Relaxed structures from a DFT study of Co on Zr's site in Pb2ZrTiO6 (R3m)

They can include metastable forms and reference structures, such as a clean host or a free molecule. Learned potentials proposed many of the starting structures, and made any amorphous part.

A periodic cell (CoO36Pb12Ti6Zr5, charge -1), relaxed in r2SCAN with forces of up to 0.22 eV/Å left:
60
Lattice="5.7339 -6.621 -4.7477 -2.867 8.2762 -4.7477 5.7339 6.621 4.7477" pbc="T T T"
O 4.361 2.51 -7.77
Ti 2.774 1.603 -6.191
O 4.297 0.846 -5.331
O 2.89 3.297 -5.285
O 4.348 5.718 -5.304
O 7.102 5.711 -5.299
O 5.702 -1.736 -5.203
O 1.441 5.879 -5.241
Pb 2.953 -1.662 -4.752
Pb 5.742 3.369 -4.82
Zr 5.801 -0.001 -3.911
Zr 2.825 4.975 -3.898
Zr 8.628 5.044 -3.945
O 1.36 9.133 -3.033
O 4.199 -0.729 -2.868
O 5.714 1.777 -2.854
O 2.884 6.762 -2.87
O 8.586 6.761 -2.861
O 7.255 -0.939 -2.842
O 1.327 4.07 -2.846
O 7.103 4.128 -2.841
O 4.412 4.194 -2.838
O 4.163 9.124 -2.817
O 7.301 9.113 -2.827
Pb 6.114 -3.52 -2.562
Pb -0.006 7.113 -2.603
Pb 2.873 1.46 -2.467
Pb 8.672 1.919 -2.453
Pb 5.724 6.377 -2.475
Ti 2.883 -1.716 -1.493
Ti 5.71 3.243 -1.489
Ti 0.047 3.34 -1.477
Ti 2.966 8.216 -1.455
Ti 8.579 -1.531 -1.434
O 10.021 2.456 -0.55
O 1.416 7.493 -0.593
O 2.873 0.054 -0.535
O 1.435 2.451 -0.509
O 4.279 2.47 -0.508
O 7.168 2.497 -0.542
O 5.708 4.959 -0.546
O 7.175 7.433 -0.49
O 4.302 7.462 -0.493
O 2.815 9.911 -0.549
O 4.384 12.438 -0.454
O 8.587 -0.031 -0.443
Pb 5.576 0.041 -0.051
Pb 0.142 0.148 -0.043
Pb 2.858 4.757 -0.024
Pb 5.721 9.915 0.019
Co 2.859 1.649 0.651
Zr 8.6 1.664 0.947
Zr 5.703 6.531 0.94
O 2.859 3.213 1.721
O 8.649 3.461 1.897
O 4.2 5.635 1.928
O 7.281 5.815 1.931
O 5.709 8.327 1.895
O 4.296 10.6 1.889
Pb 5.311 3.045 2.15

A periodic cell (CoO36Pb12Ti6Zr5, charge -1, atomic moments summing to 2 μB), relaxed in r2SCAN with forces of up to 0.17 eV/Å left:
60
Lattice="5.7339 -6.621 -4.7477 -2.867 8.2762 -4.7477 5.7339 6.621 4.7477" pbc="T T T"
O 4.252 2.447 -7.669
Ti 2.806 1.622 -6.214
O 4.299 0.836 -5.312
O 2.876 3.311 -5.289
O 4.346 5.722 -5.327
O 7.117 5.715 -5.331
O 5.682 -1.709 -5.222
O 1.443 5.895 -5.244
Pb 2.953 -1.617 -4.756
Pb 5.74 3.368 -4.806
Zr 5.8 -0.008 -3.881
Zr 2.83 4.967 -3.898
Zr 8.613 5.037 -3.942
O 1.44 9.082 -2.957
O 7.26 -0.976 -2.856
O 5.741 1.774 -2.864
O 1.321 4.083 -2.851
O 7.105 4.117 -2.865
O 4.41 4.188 -2.855
O 2.905 6.745 -2.873
O 4.2 -0.731 -2.845
O 8.568 6.734 -2.847
O 4.189 9.117 -2.819
O 7.26 9.101 -2.824
Pb -0.022 7.025 -2.553
Pb 6.063 -3.491 -2.547
Pb 8.692 1.901 -2.469
Pb 5.7 6.448 -2.471
Pb 2.892 1.506 -2.423
Ti 2.876 -1.718 -1.497
Ti 5.752 3.269 -1.511
Ti 0.027 3.353 -1.486
Ti 2.929 8.232 -1.478
Ti 8.587 -1.54 -1.446
O 10.017 2.463 -0.555
O 5.731 4.986 -0.565
O 1.414 7.467 -0.586
O 2.83 9.914 -0.559
O 8.595 -0.027 -0.473
O 2.88 0.085 -0.494
O 1.397 2.465 -0.53
O 4.334 2.513 -0.547
O 7.191 2.518 -0.544
O 4.294 7.461 -0.519
O 7.176 7.457 -0.498
O 4.379 12.452 -0.462
Pb 2.885 4.73 -0.056
Pb 5.575 0.021 -0.044
Pb 0.121 0.148 -0.022
Pb 5.708 9.879 0.004
Co 2.855 1.599 0.717
Zr 8.593 1.673 0.929
Zr 5.715 6.549 0.926
O 2.864 3.164 1.721
O 8.643 3.469 1.909
O 4.2 5.611 1.889
O 7.276 5.828 1.947
O 5.676 8.339 1.881
O 4.294 10.615 1.887
Pb 5.363 3.06 2.158

A periodic cell (CoO36Pb12Ti6Zr5, charge -1, atomic moments summing to 3.9 μB), relaxed in r2SCAN with forces of up to 0.28 eV/Å left:
60
Lattice="5.7339 -6.621 -4.7477 -2.867 8.2762 -4.7477 5.7339 6.621 4.7477" pbc="T T T"
O 4.269 2.401 -7.624
Ti 2.825 1.634 -6.23
O 7.121 5.681 -5.358
O 4.282 0.811 -5.301
O 2.864 3.31 -5.297
O 4.354 5.693 -5.333
O 1.463 5.874 -5.279
O 5.65 -1.71 -5.22
Pb 2.961 -1.597 -4.787
Pb 5.713 3.404 -4.805
Zr 5.788 0.003 -3.878
Zr 2.821 4.956 -3.884
Zr 8.605 5.051 -3.932
O 7.249 -0.993 -2.862
O 5.726 1.762 -2.855
O 7.111 4.086 -2.89
O 4.403 4.16 -2.861
O 2.928 6.733 -2.886
O 1.481 9.039 -2.873
O 7.279 9.12 -2.851
O 4.204 -0.75 -2.833
O 1.312 4.084 -2.844
O 8.573 6.735 -2.848
O 4.202 9.122 -2.838
Pb 5.935 -3.439 -2.483
Pb 8.687 1.911 -2.492
Pb -0.038 6.999 -2.536
Pb 2.91 1.537 -2.371
Pb 5.666 6.529 -2.442
Ti 2.873 -1.731 -1.52
Ti 8.59 -1.564 -1.467
Ti 5.752 3.279 -1.504
Ti 0.023 3.358 -1.488
Ti 2.887 8.241 -1.49
O 7.195 2.517 -0.558
O 10.011 2.458 -0.575
O 5.728 4.981 -0.573
O 1.441 7.427 -0.565
O 4.306 7.446 -0.554
O 2.871 9.907 -0.556
O 8.601 -0.053 -0.479
O 2.899 0.081 -0.464
O 1.36 2.439 -0.539
O 4.354 2.491 -0.531
O 7.16 7.457 -0.529
O 4.371 12.444 -0.486
Pb 5.568 0.039 -0.047
Pb 0.129 0.184 -0.046
Pb 2.899 4.801 -0.042
Pb 5.695 9.874 -0.023
Co 2.857 1.629 0.828
Zr 8.598 1.667 0.888
Zr 5.732 6.559 0.908
O 2.876 3.208 1.741
O 8.653 3.463 1.893
O 4.203 5.617 1.867
O 7.281 5.831 1.949
O 5.653 8.343 1.862
O 4.285 10.622 1.876
Pb 5.461 3.082 2.201

A periodic cell (CoO36Pb12Ti6Zr5, charge +1, atomic moments summing to 1.9 μB), relaxed in r2SCAN with forces of up to 0.23 eV/Å left:
60
Lattice="5.7339 -6.621 -4.7477 -2.867 8.2762 -4.7477 5.7339 6.621 4.7477" pbc="T T T"
O 4.441 2.527 -7.829
O 1.613 2.518 -7.589
Ti 2.736 1.585 -6.17
O 4.311 0.869 -5.346
O 2.889 3.31 -5.306
O 4.358 5.707 -5.323
O 7.115 5.711 -5.318
O 1.478 5.916 -5.276
O 5.672 -1.71 -5.221
Pb 2.988 -1.656 -4.789
Pb 5.709 3.35 -4.808
Zr 5.811 -0.003 -3.884
Zr 2.805 4.973 -3.897
Zr 8.612 5.052 -3.928
O 1.32 9.149 -3.07
O 7.262 -0.991 -2.856
O 4.199 -0.724 -2.859
O 2.883 6.777 -2.872
O 8.637 6.793 -2.864
O 5.728 1.784 -2.846
O 1.31 4.075 -2.846
O 4.397 4.2 -2.841
O 7.089 4.162 -2.81
O 4.132 9.156 -2.808
Pb 5.964 -3.455 -2.504
Pb 2.894 1.512 -2.479
Pb 8.708 1.906 -2.457
Pb 5.674 6.34 -2.485
Pb -0.022 7.042 -2.545
Pb 2.521 11.315 -2.531
Ti 2.867 -1.766 -1.543
Ti 5.752 3.245 -1.482
Ti 0.035 3.352 -1.473
Ti 8.583 -1.521 -1.42
Ti 2.98 8.198 -1.435
O 1.407 7.486 -0.611
O 2.885 0.157 -0.502
O 1.45 2.454 -0.512
O 4.266 2.459 -0.525
O 7.174 2.514 -0.511
O 10.024 2.465 -0.53
O 5.666 4.954 -0.534
O 4.293 7.445 -0.468
O 7.174 7.417 -0.46
O 2.821 9.912 -0.542
O 4.394 12.44 -0.453
O 8.6 -0.02 -0.438
Pb 5.571 0.009 -0.1
Pb 0.106 0.16 -0.069
Pb 2.894 4.795 -0.082
Pb 5.69 9.892 0.028
Co 2.864 1.643 0.657
Zr 8.594 1.639 0.941
Zr 5.718 6.512 0.961
O 2.908 3.136 1.629
O 8.676 3.448 1.921
O 4.192 5.574 1.91
O 5.669 8.314 1.917
O 4.288 10.607 1.906
O 7.28 5.793 1.972

A periodic cell (CoO36Pb12Ti6Zr5, charge +1, atomic moments summing to 3.8 μB), relaxed in r2SCAN:
60
Lattice="5.7339 -6.621 -4.7477 -2.867 8.2762 -4.7477 5.7339 6.621 4.7477" pbc="T T T"
O 4.581 2.47 -7.792
O 1.701 2.556 -7.627
Ti 2.723 1.596 -6.181
O 7.13 5.671 -5.366
O 5.576 -1.623 -5.297
O 4.287 0.884 -5.324
O 2.978 3.323 -5.333
O 4.372 5.729 -5.319
O 1.488 5.911 -5.307
Pb 3.085 -1.697 -4.882
Pb 5.573 3.346 -4.838
Zr 5.808 -0.001 -3.861
Zr 2.761 4.927 -3.917
Zr 8.529 5.074 -3.911
O 4.172 -0.768 -2.874
O 1.263 4.102 -2.858
O 2.933 6.724 -2.89
O 1.654 9.172 -2.925
O 7.232 -1.002 -2.832
O 5.619 1.747 -2.796
O 7.095 4.077 -2.77
O 4.35 4.165 -2.842
O 8.678 6.778 -2.82
O 4.346 9.031 -2.75
O 1.491 -0.726 -2.641
Pb 5.993 -3.384 -2.523
Pb 8.728 1.89 -2.525
Pb 5.441 6.496 -2.489
Pb -0.139 6.743 -2.476
Pb 3.005 1.534 -2.426
Ti 2.856 -1.779 -1.579
Ti 8.611 -1.539 -1.456
Ti 0.008 3.342 -1.542
Ti 5.814 3.291 -1.501
Ti 2.867 8.242 -1.467
O 1.251 2.441 -0.57
O 9.896 2.593 -0.567
O 1.388 7.498 -0.575
O 8.658 -0.021 -0.484
O 4.182 2.525 -0.455
O 7.081 2.464 -0.453
O 5.634 4.951 -0.518
O 4.246 7.396 -0.519
O 7.125 7.492 -0.465
O 2.948 9.917 -0.528
O 3.044 0.196 -0.424
O 4.382 12.467 -0.44
Pb 5.633 -0.048 -0.084
Pb 0.237 0.201 -0.107
Pb 3.006 4.74 -0.115
Pb 5.499 9.883 -0.082
Co 3.043 1.577 0.81
Zr 8.638 1.619 0.905
Zr 5.735 6.546 0.935
O 2.867 3.107 1.699
O 8.586 3.442 1.927
O 4.194 5.562 1.872
O 5.501 8.339 1.895
O 4.247 10.678 1.862
Pb 5.556 3.132 2.208

A periodic cell (CoO36Pb12Ti6Zr5, charge +3), relaxed in r2SCAN with forces of up to 0.11 eV/Å left:
60
Lattice="5.7339 -6.621 -4.7477 -2.867 8.2762 -4.7477 5.7339 6.621 4.7477" pbc="T T T"
O 4.421 2.63 -7.796
O 3.021 0.175 -7.649
Ti 2.715 1.619 -6.187
O 4.357 0.921 -5.398
O 4.369 5.682 -5.356
O 2.837 3.304 -5.283
O 7.148 5.709 -5.349
O 1.504 5.945 -5.295
O 5.609 -1.764 -5.155
Pb 5.611 3.352 -4.852
Pb 3.021 -1.614 -4.822
Zr 5.86 0.032 -3.923
Zr 2.792 4.979 -3.885
Zr 8.606 5.032 -3.915
O 1.313 9.164 -3.104
O 3.045 -3.115 -2.882
O 4.152 -0.515 -2.855
O 5.848 1.81 -2.9
O 4.379 4.164 -2.874
O 2.983 6.805 -2.901
O 7.246 -0.949 -2.832
O 1.291 4.132 -2.825
O 7.085 4.232 -2.755
O 7.288 9.086 -2.812
O 4.105 9.263 -2.787
Pb -0.113 7.219 -2.593
Pb 5.96 -3.424 -2.506
Pb 8.754 1.812 -2.465
Pb 5.645 6.336 -2.504
Pb 2.41 11.241 -2.464
Pb 2.812 1.339 -2.328
Ti 5.819 3.244 -1.566
Ti 2.844 -1.804 -1.506
Ti -0.009 3.397 -1.527
Ti 2.989 8.183 -1.464
Ti 8.566 -1.516 -1.442
O 4.213 2.296 -0.684
O 1.401 7.443 -0.696
O 1.535 2.394 -0.6
O 2.762 0.045 -0.461
O 10.067 2.393 -0.546
O 7.187 2.522 -0.533
O 5.563 4.9 -0.51
O 7.208 7.361 -0.481
O 4.305 7.477 -0.471
O 2.738 9.902 -0.549
O 4.413 12.291 -0.496
O 8.548 -0.035 -0.413
Pb 2.979 4.762 -0.151
Pb 5.637 0.014 -0.138
Pb 0.098 0.197 -0.072
Pb 5.701 9.862 -0.007
Co 2.88 1.651 0.598
Zr 8.593 1.67 0.937
Zr 5.719 6.496 0.946
O 3.023 3.205 1.558
O 4.188 5.648 1.933
O 5.755 8.315 1.887
O 4.286 10.577 1.935
O 7.275 5.807 2.01

A periodic cell (CoO36Pb12Ti6Zr5, charge +3, atomic moments summing to 1.9 μB), relaxed in r2SCAN with forces of up to 0.13 eV/Å left:
60
Lattice="5.7339 -6.621 -4.7477 -2.867 8.2762 -4.7477 5.7339 6.621 4.7477" pbc="T T T"
O 1.641 2.619 -7.587
Ti 2.746 1.608 -6.176
O 4.286 0.809 -5.373
O 7.091 5.611 -5.365
O 2.993 3.332 -5.33
O 1.467 5.819 -5.333
O 4.325 5.833 -5.277
O 5.796 -1.711 -5.244
O -1.364 5.954 -5.143
Pb 3.039 -1.66 -4.832
Pb 5.683 3.341 -4.79
Zr 5.824 0.007 -3.861
Zr 2.82 4.972 -3.876
Zr 8.633 5.049 -3.932
O -1.247 8.979 -3.178
O 1.322 9.212 -3.035
O 4.265 -0.857 -2.896
O 1.346 3.981 -2.864
O 2.688 6.784 -2.872
O 8.463 6.788 -2.865
O 7.338 -0.891 -2.837
O 5.631 1.763 -2.805
O 7.095 4.111 -2.828
O 4.391 4.237 -2.806
O 4.145 9.049 -2.833
O 1.598 -0.703 -2.721
Pb 5.824 -3.356 -2.455
Pb 2.908 1.532 -2.488
Pb 8.73 1.897 -2.474
Pb 5.766 6.358 -2.496
Pb 0.038 6.988 -2.498
Pb 2.378 11.321 -2.547
Ti 2.832 -1.762 -1.554
Ti 5.777 3.27 -1.475
Ti 0.026 3.356 -1.498
Ti 8.567 -1.526 -1.424
Ti 2.986 8.19 -1.431
O 1.452 2.315 -0.552
O 1.366 7.571 -0.589
O 2.908 9.929 -0.568
O 8.767 -0.013 -0.464
O 3.129 0.207 -0.541
O 7.156 2.449 -0.519
O 10.005 2.546 -0.505
O 5.817 4.981 -0.547
O 4.248 7.363 -0.466
O 4.266 2.597 -0.414
O 7.145 7.537 -0.435
Pb 5.554 0.005 -0.086
Pb 0.011 0.204 -0.06
Pb 2.913 4.748 -0.102
Pb 5.699 9.856 0.014
Co 2.846 1.613 0.651
Zr 8.548 1.654 0.938
Zr 5.746 6.501 0.957
O 2.752 3.089 1.657
O 8.52 3.441 1.939
O 4.279 5.395 1.869
O 5.551 8.293 1.925
O 4.328 10.688 1.938

A periodic cell (CoO36Pb12Ti6Zr5, charge -3, atomic moments summing to 2.1 μB), relaxed in r2SCAN with forces of up to 0.21 eV/Å left:
60
Lattice="5.7339 -6.621 -4.7477 -2.867 8.2762 -4.7477 5.7339 6.621 4.7477" pbc="T T T"
O 4.227 2.444 -7.592
Ti 2.814 1.634 -6.234
O 4.333 0.851 -5.314
O 2.943 3.305 -5.271
O 7.152 5.732 -5.307
O 1.459 5.838 -5.261
O 4.344 5.754 -5.265
O 5.67 -1.707 -5.22
Pb 2.884 -1.637 -4.751
Pb 5.67 3.368 -4.77
Zr 5.753 -0.011 -3.905
Zr 2.773 4.946 -3.913
Zr 8.594 5.063 -3.927
O 4.171 -0.753 -2.862
O 5.683 1.756 -2.869
O 7.155 4.023 -2.898
O 4.415 4.173 -2.866
O 2.989 6.703 -2.869
O 4.245 9.059 -2.868
O 7.229 -0.918 -2.838
O 1.325 4.082 -2.829
O 8.675 6.725 -2.827
O 1.558 9.022 -2.813
O 7.277 9.081 -2.825
Pb -0.096 7.114 -2.609
Pb 6.139 -3.531 -2.545
Pb 8.616 1.895 -2.477
Pb 5.502 6.574 -2.49
Pb 2.886 1.501 -2.333
Ti 2.874 -1.731 -1.503
Ti 8.574 -1.595 -1.483
Ti 5.728 3.301 -1.509
Ti 0.012 3.366 -1.514
Ti 2.826 8.281 -1.502
O 10.016 2.438 -0.588
O 7.198 2.486 -0.567
O 5.747 4.989 -0.579
O 4.361 7.481 -0.571
O 2.832 -0.074 -0.537
O 8.586 -0.033 -0.499
O 1.34 2.468 -0.53
O 4.376 2.516 -0.516
O 1.459 7.437 -0.53
O 7.22 7.444 -0.485
O 2.92 9.905 -0.54
O 4.377 12.347 -0.494
Pb 0.196 0.229 -0.058
Pb 5.585 9.88 -0.067
Pb 5.635 0.055 -0.02
Pb 2.845 4.745 0.018
Co 2.921 1.654 0.697
Zr 8.627 1.663 0.877
Zr 5.714 6.582 0.879
O 8.65 3.435 1.846
O 2.853 3.382 1.921
O 4.22 5.663 1.879
O 7.249 5.768 1.905
O 5.715 8.341 1.872
O 4.299 10.594 1.854
Pb 5.314 3.137 2.179

A periodic cell (CoO36Pb12Ti6Zr5, charge -2, atomic moments summing to 3 μB), relaxed in r2SCAN with forces of up to 0.21 eV/Å left:
60
Lattice="5.7339 -6.621 -4.7477 -2.867 8.2762 -4.7477 5.7339 6.621 4.7477" pbc="T T T"
O 4.152 2.402 -7.575
Ti 2.902 1.679 -6.243
O 4.267 0.81 -5.286
O 2.795 3.302 -5.267
O 4.315 5.725 -5.296
O 7.118 5.721 -5.312
O 1.449 5.83 -5.278
O 5.675 -1.729 -5.219
Pb 2.941 -1.609 -4.757
Pb 0.093 3.249 -4.778
Pb 5.784 3.381 -4.789
Zr 5.792 0.002 -3.898
Zr 2.872 4.986 -3.864
Zr 8.663 5.014 -3.946
O 4.21 -0.776 -2.856
O 5.715 1.748 -2.863
O 4.383 4.108 -2.851
O 7.107 4.071 -2.914
O 2.781 6.748 -2.869
O 1.439 9.065 -2.888
O 7.221 -0.966 -2.846
O 1.317 4.089 -2.846
O 8.481 6.68 -2.828
O 7.175 9.019 -2.846
O 4.172 9.087 -2.849
Pb 0.074 7.037 -2.568
Pb 6.026 -3.377 -2.498
Pb 8.692 1.862 -2.477
Pb 5.939 6.667 -2.478
Pb 2.959 1.524 -2.366
Ti 2.879 -1.725 -1.497
Ti 8.596 -1.593 -1.477
Ti 0.037 3.349 -1.5
Ti 5.753 3.329 -1.522
Ti 2.929 8.241 -1.494
O 10.046 2.398 -0.566
O 7.207 2.505 -0.589
O 5.759 4.977 -0.571
O 1.408 7.456 -0.572
O 2.79 9.915 -0.571
O 2.9 -0.017 -0.528
O 8.591 -0.045 -0.505
O 1.379 2.448 -0.527
O 4.375 2.517 -0.532
O 4.29 7.479 -0.524
O 7.131 7.461 -0.544
O 4.373 12.415 -0.477
Pb 5.54 0.085 -0.059
Pb 0.09 0.194 -0.044
Pb 2.903 4.75 -0.018
Co 2.822 1.645 0.771
Zr 8.569 1.682 0.878
Zr 5.74 6.562 0.892
O 2.836 3.335 1.856
O 8.652 3.442 1.866
O 4.207 5.672 1.888
O 7.281 5.801 1.916
O 5.715 8.338 1.876
O 4.287 10.59 1.899
Pb 5.328 3.064 2.161

A periodic cell (CoO36Pb12Ti6Zr5, atomic moments summing to 1 μB), relaxed in r2SCAN:
60
Lattice="5.7339 -6.621 -4.7477 -2.867 8.2762 -4.7477 5.7339 6.621 4.7477" pbc="T T T"
O 4.411 2.537 -7.827
Ti 2.752 1.597 -6.182
O 4.314 0.872 -5.345
O 2.896 3.31 -5.307
O 4.345 5.727 -5.318
O 7.115 5.729 -5.297
O 5.694 -1.715 -5.21
O 1.453 5.902 -5.246
Pb 2.972 -1.663 -4.761
Pb 5.735 3.351 -4.812
Zr 5.798 0.005 -3.889
Zr 2.826 4.969 -3.9
Zr 8.616 5.042 -3.922
O 1.333 9.149 -3.055
O 4.198 -0.733 -2.866
O 1.314 4.081 -2.851
O 2.876 6.767 -2.865
O 8.621 6.779 -2.859
O 7.252 -0.957 -2.842
O 5.723 1.787 -2.844
O 4.4 4.198 -2.836
O 7.091 4.15 -2.81
O 4.162 9.125 -2.8
O 7.324 9.119 -2.828
Pb -0.002 7.042 -2.569
Pb 6.052 -3.463 -2.546
Pb 2.884 1.487 -2.472
Pb 5.688 6.355 -2.49
Pb 8.697 1.889 -2.444
Ti 2.874 -1.733 -1.511
Ti 5.737 3.249 -1.487
Ti 0.036 3.35 -1.477
Ti 8.585 -1.529 -1.426
Ti 2.974 8.215 -1.439
O 1.408 7.494 -0.596
O 8.59 -0.015 -0.452
O 2.885 0.111 -0.536
O 1.444 2.465 -0.511
O 4.255 2.469 -0.511
O 7.166 2.513 -0.515
O 10.02 2.467 -0.537
O 5.686 4.961 -0.539
O 7.177 7.433 -0.469
O 4.29 7.452 -0.475
O 2.82 9.919 -0.539
O 4.386 12.451 -0.447
Pb 5.558 0.019 -0.064
Pb 0.128 0.141 -0.071
Pb 2.87 4.763 -0.053
Pb 5.699 9.896 0.029
Co 2.854 1.646 0.651
Zr 8.6 1.647 0.956
Zr 5.709 6.527 0.951
O 2.872 3.173 1.686
O 8.664 3.454 1.92
O 4.192 5.616 1.924
O 5.686 8.323 1.911
O 4.301 10.614 1.909
O 7.271 5.794 1.954
Pb 5.375 3.065 2.182

A periodic cell (CoO36Pb12Ti6Zr5, atomic moments summing to 2.9 μB), relaxed in r2SCAN with forces of up to 0.26 eV/Å left:
60
Lattice="5.7339 -6.621 -4.7477 -2.867 8.2762 -4.7477 5.7339 6.621 4.7477" pbc="T T T"
O 4.224 2.351 -7.684
Ti 2.833 1.662 -6.21
O 4.271 0.801 -5.318
O 2.828 3.324 -5.298
O 4.335 5.736 -5.325
O 7.109 5.711 -5.329
O 1.498 5.898 -5.303
O 5.72 -1.71 -5.247
Pb 2.964 -1.575 -4.796
Pb 5.779 3.393 -4.839
Pb 0.106 3.218 -4.737
Zr 8.667 4.994 -3.974
Zr 5.822 0.035 -3.885
Zr 2.888 5.005 -3.854
O 1.265 9.157 -3.023
O 7.261 -0.988 -2.856
O 5.788 1.777 -2.865
O 7.117 4.125 -2.909
O 4.428 4.18 -2.86
O 8.455 6.697 -2.855
O 2.754 6.79 -2.868
O 7.233 9.084 -2.852
O 4.257 -0.771 -2.836
O 1.364 4.062 -2.832
O 4.116 9.119 -2.817
Pb 8.686 1.89 -2.463
Pb 5.931 6.484 -2.487
Pb 0.052 6.872 -2.499
Pb 5.763 -3.27 -2.442
Pb 2.905 1.586 -2.379
Ti 2.833 -1.719 -1.533
Ti 0.021 3.323 -1.466
Ti 5.789 3.313 -1.524
Ti 8.572 -1.542 -1.447
Ti 2.993 8.2 -1.445
O 7.257 2.539 -0.568
O 4.389 2.563 -0.584
O 5.836 5.008 -0.577
O 1.396 7.489 -0.609
O 2.788 9.905 -0.564
O 8.66 -0.021 -0.478
O 2.939 0.124 -0.486
O 1.474 2.436 -0.476
O 10.081 2.432 -0.522
O 4.302 7.463 -0.464
O 7.166 7.485 -0.505
O 4.41 12.489 -0.424
Pb 5.439 0.037 -0.121
Pb 11.403 0.106 -0.052
Pb 2.855 4.695 -0.069
Co 2.663 1.539 0.826
Zr 8.519 1.671 0.926
Zr 5.726 6.519 0.927
O 2.874 3.134 1.709
O 8.688 3.45 1.931
O 4.218 5.563 1.885
O 7.319 5.808 1.942
O 5.73 8.316 1.909
O 4.319 10.604 1.923
Pb 5.31 3.055 2.116

A periodic cell (CoO36Pb12Ti6Zr5, atomic moments summing to 4.8 μB), relaxed in r2SCAN with forces of up to 0.18 eV/Å left:
60
Lattice="5.7339 -6.621 -4.7477 -2.867 8.2762 -4.7477 5.7339 6.621 4.7477" pbc="T T T"
O 4.273 2.39 -7.669
Ti 2.833 1.649 -6.202
O 5.745 -1.665 -5.315
O 4.278 0.814 -5.316
O 2.842 3.315 -5.303
O 7.112 5.714 -5.338
O 1.469 5.845 -5.311
O 4.323 5.769 -5.306
Pb 2.935 -1.621 -4.769
Pb 0.069 3.261 -4.766
Pb 5.778 3.366 -4.822
Zr 8.645 5.003 -3.952
Zr 5.802 0.028 -3.879
Zr 2.892 4.983 -3.878
O 1.373 9.125 -2.955
O 7.271 -0.974 -2.876
O 4.296 -0.869 -2.861
O 5.783 1.766 -2.852
O 1.338 4.091 -2.869
O 7.092 4.132 -2.902
O 8.481 6.731 -2.874
O 2.754 6.759 -2.868
O 7.27 9.111 -2.872
O 4.4 4.142 -2.838
O 4.141 9.105 -2.83
Pb 8.678 1.877 -2.458
Pb 5.903 6.491 -2.477
Pb 5.662 -3.233 -2.447
Pb 0.077 6.711 -2.443
Pb 2.864 1.612 -2.336
Ti 2.82 -1.666 -1.496
Ti 8.57 -1.567 -1.465
Ti 0.037 3.315 -1.482
Ti 5.757 3.299 -1.506
Ti 2.959 8.212 -1.475
O 7.241 2.531 -0.573
O 5.804 4.998 -0.574
O 1.402 7.478 -0.598
O 2.781 9.915 -0.573
O 8.674 -0.02 -0.505
O 2.963 0.052 -0.532
O 1.465 2.464 -0.535
O 4.379 2.523 -0.536
O 10.076 2.46 -0.534
O 4.292 7.465 -0.495
O 7.152 7.482 -0.534
O 4.366 12.454 -0.477
Pb 5.458 0.038 -0.108
Pb 11.402 0.122 -0.048
Pb 2.867 4.726 -0.047
Zr 8.532 1.668 0.911
Zr 5.722 6.547 0.911
Co 2.742 1.563 0.97
O 2.892 3.213 1.775
O 8.665 3.437 1.899
O 4.237 5.607 1.885
O 7.327 5.815 1.913
O 5.733 8.338 1.893
O 4.314 10.621 1.893
Pb 5.385 3.101 2.17

A periodic cell (CoO36Pb12Ti6Zr5, charge +2, atomic moments summing to 2.8 μB), relaxed in r2SCAN with forces of up to 0.23 eV/Å left:
60
Lattice="5.7339 -6.621 -4.7477 -2.867 8.2762 -4.7477 5.7339 6.621 4.7477" pbc="T T T"
O 4.448 2.53 -7.843
O 1.612 2.515 -7.592
Ti 2.724 1.592 -6.168
O 4.305 0.869 -5.35
O 2.88 3.313 -5.306
O 4.358 5.707 -5.323
O 7.112 5.692 -5.326
O 1.503 5.932 -5.298
O 5.654 -1.722 -5.209
Pb 3.023 -1.65 -4.816
Pb 5.7 3.365 -4.804
Zr 5.823 0.006 -3.886
Zr 2.8 4.97 -3.888
Zr 8.612 5.054 -3.928
O 1.309 9.17 -3.079
O 7.262 -0.989 -2.85
O 4.204 -0.706 -2.858
O 2.868 6.791 -2.884
O 8.647 6.796 -2.871
O 5.723 1.786 -2.844
O 1.301 4.08 -2.84
O 4.389 4.199 -2.844
O 7.076 4.17 -2.81
O 4.117 9.164 -2.808
Pb 5.927 -3.422 -2.478
Pb 2.922 1.502 -2.486
Pb 8.731 1.885 -2.458
Pb 5.681 6.339 -2.484
Pb -0.055 7.026 -2.526
Pb 2.509 11.319 -2.525
Ti 2.857 -1.786 -1.558
Ti 5.772 3.251 -1.483
Ti 0.033 3.355 -1.48
Ti 8.579 -1.526 -1.424
Ti 2.98 8.191 -1.427
O 1.402 7.484 -0.618
O 2.921 0.176 -0.502
O 1.468 2.428 -0.516
O 10.044 2.441 -0.526
O 4.256 2.454 -0.526
O 7.181 2.514 -0.513
O 5.655 4.949 -0.528
O 4.287 7.435 -0.46
O 7.165 7.416 -0.462
O 2.818 9.908 -0.539
O 4.408 12.421 -0.451
O 8.598 -0.027 -0.437
Pb 5.554 -0.004 -0.085
Pb 0.081 0.193 -0.062
Pb 2.925 4.799 -0.09
Pb 5.687 9.88 0.027
Co 2.865 1.645 0.651
Zr 8.581 1.633 0.933
Zr 5.73 6.505 0.966
O 2.9 3.14 1.626
O 8.699 3.449 1.911
O 4.199 5.564 1.911
O 5.659 8.309 1.919
O 4.285 10.607 1.919
O 7.295 5.809 1.998
